DFT results

orthorhombic iridium monosilicide by SevenNet-l3i5 (machine-learned potential) => volume 14.3 Å³/atom; vs expt.: volume 13.99 Å³/atom (diffraction)
Ta3W3Mo (R3m) by PBEsol => volume 16.3 Å³/atom
Mg3Y2CuAu (Amm2) by HSE06 => volume 23.4 Å³/atom
HfZrIrNi (F-43m) by HSE06 => volume 16.9 Å³/atom